DFT results

According to DFT-LDA, FeCoPt2B4 in No. 6 (-0.8% biaxial strain in the (100) plane) has an average volume per atom of 9.0 A^3/atom.
At the DFT-LDA level, Cd4MnS5 in No. 160 (-1% biaxial strain in the (0001) plane) shows an average volume per atom of 22.9 A^3/atom.
According to r2SCAN+D3(BJ)-ATM, Ta2Mo2O11 in R-3m (at 4 GPa) has an average volume per atom of 14.0 A^3/atom.
At the vdW-DF-C09 level, InBNSb in P3m1 shows an average volume per atom of 17.5 A^3/atom.
At the PBEsol+D3(BJ) level, KC in I41/acd shows an average volume per atom of 24.2 A^3/atom. Measurements on KC (I41/acd) find a volume of 26.00 Å³/atom (diffraction).
According to DFT-LDA, Y2InN3 in P-3m1 (-1% uniaxial strain along [0001]) has an average volume per atom of 13.3 A^3/atom.
According to r2SCAN meta-GGA, Li2Ca in Fd-3m has an average volume per atom of 28.6 A^3/atom. Experimentally, it has a volume of 28.94 Å³/atom (diffraction).
According to SevenNet-0 (machine-learned potential), Pb2SnS3 in No. 164 has an average volume per atom of 26.4 A^3/atom.
At the DFT (PBE) level, Zn2SnGeO6 in No. 146 shows an average volume per atom of 11.0 A^3/atom.
At the PW91 level, Al3P2As in No. 156 shows an average volume per atom of 21.7 A^3/atom.
According to CHGNet 0.3.0 (machine-learned potential), Ga2AlAs3 in No. 44 has an average volume per atom of 23.7 A^3/atom.
According to MACE-MPA-0 (machine-learned potential), NiAgGa2 in Amm2 has an average volume per atom of 17.1 A^3/atom.